## tetragonal PbTiO3 (space group P4mm), +2% biaxial strain in the (110) plane, other dimensions held
optB88-vdW results
computed energy gap: 1.79 eV

## MnFeNi6 (space group P4/mmm), +2.4% biaxial strain in the (110) plane
GGA-PBE results
V/N: 11.6 A^3/atom

## BaHf₂O₆Sr (space group P4/mmm)
HSE06@PBE results
computed smallest valence-to-conduction band gap at the same k-point: 5.714 eV

## BiCuSeO (space group P4/nmm, no. 129), biaxial ε$_{∥}$ = -1%, (110) plane
GGA-PBEsol results
softest optical mode frequency at q = 0 (negative if unstable): 52.41 1/cm

## K$_{4}$Cu$_{3}$FeF$_{12}$ (space group Amm2, no. 38)
PBE+U results
lattice constant a: 4.039 Å
b lattice parameter: 8.377 Å
c-axis length: 16.92 Å

## WMo (space group Cmmm)
GGA-PBE results
remark: doubtful
average Fermi velocity: 7.988 10⁵ m/s

## W$_{3}$Hf$_{4}$MoSi$_{8}$ (space group Pm, no. 6)
GGA-PBEsol results
V/N: 15.4 A^3/atom

## NiCu2Al3 (space group P4/mmm)
GGA-PBE results
remark: doubtful: it relaxed to a cell whose proportions differ from the given one's by over 8%
computed energy gap: 0.00 eV

## CaBaHfZrO6 (space group Pm)
r2SCAN meta-GGA results
electron band mass: 0.66 m_0

## CoPt2Ni9 (space group P4/mmm)
EAM (force field) results
elastic stiffness constant C$_{44}$: 109.2 GPa

## Ga$_{2}$AsCl (space group Pmn2$_{1}$, no. 31), [001]–[010] shear strain: +3.38%
rev-vdW-DF2 results
DOS near E$_{F}$ (about ±0.2 eV): 0.055 states/eV per atom

## Rb2InCuCl6 (space group Fm-3m), +2.4% biaxial strain in the (001) plane
PET-OMAD-S (machine-learned potential) results
strain energy per atom: 2.460 meV per atom
mean biaxial stress (tension positive): 0.567 GPa

## LaAgGe₂O₆ (space group P4/mmm, no. 123), pressurized to 8 GPa
GGA-PBE results
V/N: 10.9 A^3/atom

## MgZn$_{2}$O$_{3}$ (space group Cm, no. 8), +2% biaxial (001) strain at constant perpendicular cell length
DFT-LDA results
electron band mass: 0.21 m_0

## SnSi5C4Ge2 (space group P3m1)
GFN1-xTB (tight binding) results
DOS near E$_{F}$ (about ±0.4 eV): 0.123 states/eV per atom

## In2Al4As4BiP (space group P3m1), at 1.5 GPa
r2SCAN meta-GGA results
volume strain ε$_{V}$: -2.279 %

## PbCdSSe (space group P3m1, no. 156)
GGA-PBEsol results
remark: doubtful
hole eff. mass (directional harmonic avg.): 1.100 m_0

## CuRh$_{2}$O$_{4}$ (space group Fd$\bar{3}$m, no. 227), +0.75% [110] uniaxial strain
GGA-PBEsol results
computed energy gap: 0.00 eV

## In$_{2}$AlSb$_{2}$As (space group P3m1, no. 156)
DFT-LDA results
elastic stiffness constant C$_{44}$: 23.30 GPa
Poisson's ratio ν$_{H}$ in the Hill approximation: 0.288
empirical Vickers hardness estimate: 3.955 GPa
polycrystalline longitudinal sound velocity: 4.062 km s⁻¹
transverse elastic wave velocity in the polycrystal: 2.215 km s⁻¹
Debye characteristic temperature from elastic data: 237.2 K

## c-BN
r2SCAN meta-GGA results
V/N: 5.9 A^3/atom
measured: volume 5.91 Å³/atom (diffraction)

## Ta$_{3}$WC$_{4}$ (space group C2/c, no. 15)
GGA-PBEsol results
remark: doubtful: it includes the strain energy of another functional's geometry
energy measured from that of the C2/m ordering with an unlike-pair fraction of 42%: -0.686 meV per atom

## InGa$_{2}$As$_{3}$ (space group P6$_{3}$mc, no. 186)
GFN1-xTB (tight binding) results
bulk modulus B$_{0}$: 60 GPa

## Mn2PBr (space group Cm), +2% uniaxial strain along [100], other dimensions held
r2SCAN meta-GGA results
computed energy gap: 0.00 eV

## GeTaCSn (space group P3m1)
PBEsol+SOC results
computed energy gap: 0.00 eV